DFT results

[HSEsol] Ti2RuZn in No. 123: computed electronic band gap = 0.00 eV
[HSE06] BaNb2O6 in No. 55: computed electronic band gap = 4.13 eV; vs experimental value: BaNb2O6 (C2221): band gap = 3.77 eV (powder, diffuse reflectance)
[LDA] Ta10CoCu in No. 12: computed electronic band gap = 0.00 eV
[PBEsol] HfTeH2 in No. 107: computed electronic band gap = 0.31 eV
[DD-r²SCANH] Cd6ZnS7 in No. 160: computed electronic band gap = 2.50 eV
[r2SCAN] LaSe2 in No. 71, +2.25% (010) biaxial strain, out-of-plane dimension fixed: computed electronic band gap = 1.42 eV; vs experimental value: LaSe2 (P21/c): band gap = 1.06 eV (film, optical transmission)
[PBEsol] Ti2TaC3 in P-3m1: computed electronic band gap = 0.00 eV
[HLE17] InGa4P2As3 in R3m, at 4 GPa: computed electronic band gap = 1.07 eV
[HISS+SOC] BeAg2TiSe4 in No. 82: computed electronic band gap = 2.38 eV
[HSE06] HfTiMoCu in F-43m: computed electronic band gap = 0.00 eV
[DD-r²SCANH] SrV2O6 in No. 12, at 4 GPa: computed electronic band gap = 4.46 eV
[r2SCAN] YRhC2 in No. 38, ε = +2% along [010], all other strain components zero: computed electronic band gap = 0.00 eV